C6H3O3NI2 (P-1): theory against experiment

Volume
- calculated, rVV10: 14.14 Å³/atom
- calculated, r2SCAN+rVV10: 14.05 Å³/atom
- calculated, r2SCAN+D3(BJ): 14.4 Å³/atom
- calculated, HSE06+D3: 15.13 Å³/atom
- experiment: 14.42 Å³/atom (120 K, diffraction)